Calculated properties

When Pb₅SnS₅Te in Cm is calculated with HSE06, the computed largest Eg near the Fermi energy is 1.450 eV and the computed energy gap between occupied and unoccupied states is 1.450 eV. When the Cdᵢ× defect in cadmium mercury oxide (Cd₂HgO₃) in Cm (30-atom cell) is calculated with PBEsol0, the computed largest Eg near the Fermi energy is 1.870 eV and the computed energy gap between occupied and unoccupied states is 1.870 eV. When the Cuᵢ× defect in Ga₃Al₂P₃Sb₂ in Cm (30-atom cell) is calculated with HSE06, the computed largest Eg near the Fermi energy is 0.461 eV and the computed energy gap between occupied and unoccupied states is 0.000 eV. When a neutral Cd-on-S antisite in MgCdS2 in P-4m2 (32-atom cell) is calculated with GW (G₀W₀@HSE06), the computed largest Eg near the Fermi energy is 2.422 eV and the computed energy gap between occupied and unoccupied states is 1.084 eV. We ran HSE06 on CrAsSe in Pca21 and found that its computed largest Eg near the Fermi energy is 1.723 eV, its computed energy gap between occupied and unoccupied states is 1.723 eV and its maximum site-projected spin moment is 3.148 μB. When the Al_Sn defect (site 2 of 2) in strontium calcium tin oxide (SrCa₃Sn₄O₁₂) in Pm (1 in 8) is calculated with DD-r2SCANH, the computed largest Eg near the Fermi energy is 2.729 eV, the computed energy gap between occupied and unoccupied states is 2.556 eV, the total magnetic moment per cell is 1 μB and the maximum site-projected spin moment is 0.528 μB. When the V_In× defect (site 2 of 2) in indium aluminum antimonide (InAl₂Sb₃) in Pm (24-atom cell) is calculated with HSE06, the computed largest Eg near the Fermi energy is 1.005 eV and the computed energy gap between occupied and unoccupied states is 0.000 eV. When the Rh_Sn defect in strontium tin oxide (Sr₂SnO₄) in Cmce (1 in 4) is calculated with r2SCAN+rVV10 (remark: doubtful), the computed largest Eg near the Fermi energy is 1.769 eV. In the lab, undoped Sr2SnO4 (Cmce) shows an optical gap of 4.6 eV (roughly, at an unstated temperature, by optical absorption).